crystal & space group & case & method & bulk modulus [GPa] & expt. \\
\hline
CsCuFe2Se4 & Ccc2 & - & r2SCAN meta-GGA & 19 & - \\
O'3-NaNiO2 & C2/m & - & r2SCAN+U & 126 & bulk modulus = 119.6 GPa (monoclinic Jahn-Teller distorted layered, 290 K, high-pressure neutron powder diffraction) \\
Co$_{3}$Pd$_{9}$Te$_{8}$ & #5 & - & r2SCAN meta-GGA & 79 & - \\
WMoCr$_{2}$C$_{4}$ & #166 & spin polarization neglected & r2SCAN meta-GGA & 350 & - \\
ZrSnS$_{3}$ & #62 & - & r2SCAN+rVV10 & 32 & - \\
GeS & #166 & - & r2SCAN+rVV10 & 36 & GeS (alpha-SnS type, Pnma): bulk modulus = 40.7 GPa \\
Sc$_{2}$RhIr$_{11}$Sn$_{2}$B$_{2}$ & #8 & - & r2SCAN meta-GGA & 268 & - \\
Sr$_{2}$Co$_{2}$O$_{5}$ & #62 & - & r2SCAN+U & 118 & - \\